First-principles data

| Crystal | Space group | System | observed | Theory | Volume [A^3/atom] |
|---|---|---|---|---|---|
| BeSO4 | F-43m | - | BeSO4 (I-4): volume = 11.59 Å³/atom (diffraction) | LDA | 15 |
| TiMo2 | Fmmm | +2% uniaxial strain parallel to [010] | - | PET-OMAD-S (machine-learned potential) | 15 |
| RuCoNi2Si8 | P2/m | under 7.5 GPa | - | GFN1-xTB (tight binding) | 14 |
| Na2MgCoF6 | P4/mmm | - | - | PBE+U | 13 |
| Bi2Te3 | R-3m | - | volume = 33.87 Å³/atom (diffraction) | PBE+D3(BJ) | 34 |
| CuSnO2 | P4/nmm | - | - | rev-vdW-DF2 | 15 |
| NbReS2Se2 | P3m1 | - | - | LDA | 19 |
| Li3VGa2As3 | C2/c | - | - | GGA-PBE | 19 |
| GaScAl2O6 | R3 | +0.8% (11-20) biaxial strain | - | MACE-MPA-0 (machine-learned potential) | 10 |
| WGeSi | Pm | +1% (001) biaxial strain | - | GGA-PBE | 15 |
| Mn2Ir3Pt3B2 | P4mm | - | - | MACE-MPA-0 (machine-learned potential) | 14 |
| Co3PdSi4 | R3 | - | - | GFN1-xTB (tight binding) | 12 |
| ordered W0.25Mo0.75Se0.5Te1.5 | Cm | -1.5% uniaxial strain parallel to [010] | - | rev-vdW-DF2 | 24 |
| CrFeB2 | I41md | +1% uniaxial strain parallel to [110] | - | GGA-PBE | 8 |
| monoclinic RhBi2 | - | +3% (001) biaxial strain | unstrained RhBi2 (P21/c): volume = 24.14 Å³/atom (diffraction) | SevenNet-0 (machine-learned potential) | 26 |
| B2 TiCu | - | - | TiCu (P4/mmm): volume = 14.08 Å³/atom (diffraction) | vdW-DF-cx | 14 |
| Pt6GeSi2 | P-62m | -2% uniaxial strain parallel to [11-20] | - | PET-OMat-S (machine-learned potential) | 15 |
| HfTi3Si4 | Pmc21 | - | - | GGA-PBEsol | 15 |
| ordered In0.75Ga0.25P0.5As0.5 | Pmm2 | - | - | GGA-PBEsol | 25 |
| Sc3In2AlN6 | C2/m | -1.5% (001) biaxial strain | - | GGA-PBE | 11 |
| ordered Hf0.25Ti0.75O2 | C2/m | - | - | GGA-PBE | 11 |
| ordered GaTe0.5Se0.5 | Cm | - | - | PBE+D3(BJ) | 27 |
| K4BiAsO5 | Amm2 | - | - | PBEsol+D3 | 21 |
| NaLiTaNbO6 | C2 | - | - | SevenNet-l3i5 (machine-learned potential) | 14 |